First-principles data

We ran PBE+D3 on AgAs2CuS2 in Pmn21 (-0.5% uniaxial strain along [100]) and found that its theoretical energy gap is 0.00 eV.
We ran DFT-PBE on FePd3 in Pm-3m (on the lattice of Co3Fe) and found that its density of states within about 0.2 eV of the Fermi energy is 0.943 states/eV per atom, its mean carrier speed at the Fermi energy is 3.238 10⁵ m/s, its spin polarization around the Fermi energy is -46.48 %, its Hill shear modulus is 167.3 GPa, its Young's modulus (Voigt–Reuss–Hill average) is 457.8 GPa and its elastic constant C11 is 693.1 GPa.
When TaN in I41md is calculated with SevenNet-0+D3(BJ) (machine-learned potential), the average volume per atom is 10.8 Å^3/atom. Experiment gives TaN (P6/mmm) a volume of 11.31 Å³/atom (diffraction).
We ran DFT-PBE on a two-dimensional (2D) nanosheet of PtS3SeTi (remark: doubtful) and found that its E_vac − E_CBM is 5.25 eV.
We ran WC on HfO6Sr2Zr in P4/mmm (at 10 GPa) (remark: doubtful) and found that its hole effective mass (harmonic mean over directions) is 1.179 m₀.
We ran DFT-PBE on DyIn2Mn2Pt4 in P63/mmc and found that its unit-cell edge length a is 4.463 Å and its cell parameter along the c axis is 20.02 Å.
When BrNaSiSr2 in P4mm (on the lattice of NaSr2SiI) is calculated with HSEsol, the theoretical energy gap is 0.00 eV.
When CGeSi4Sn2 in Pm is calculated with PET-OMat-S (machine-learned potential), the formation enthalpy is 0.29 eV atom⁻¹.
We ran SevenNet-l3i5 (machine-learned potential) on LiCu3Al4O8 in C2 (-0.5% biaxial strain in the (010) plane) and found that its average volume per atom is 11.7 Å^3/atom.
We ran PBEsol+D3 on AlAsGaSb in R3m and found that its formation enthalpy is -0.23 eV atom⁻¹.
When ordered Sc0.8In0.2N in C2/m (+2% biaxial strain in the (001) plane, other dimensions held) is calculated with DFT-PBEsol, the electron effective mass is 0.44 m₀.
We ran DFT-PBEsol on B2IrMnP2 in P1 (at 2 GPa) (remark: doubtful: the cells may differ in a second way, such as a distortion that only some of them made, so their differences needn't come from the stated change) and found that its unit-cell edge length a is 3.387 Å, its unit cell dimension b is 4.068 Å, its cell parameter along the c axis is 5.049 Å, its volumetric mass density is 8.200 g cm⁻³, its avg. NN distance r_NN is 2.088 Å and its minimum first-shell distance around Ir is 2.147 Å.
We ran PET-OMAD-S (machine-learned potential) on Pt2SiTa in Pmc21 and found that its average volume per atom is 15.3 Å^3/atom.
We ran PBE+D3(BJ) on ordered W0.5Mo0.5S2 in Pmma (at 2 GPa) and found that its hole effective mass (harmonic mean over directions) is 0.622 m₀.
We ran AM05 on ordered Mg0.2Hg0.8O in R3m and found that its average volume per atom is 16.3 Å^3/atom.
We ran SevenNet-l3i5 (machine-learned potential) on Cd3HgPd3Sn in Pm (remark: without LO-TO splitting) and found that its highest phonon wavenumber at q = 0 (without LO–TO splitting) is 162 1/cm.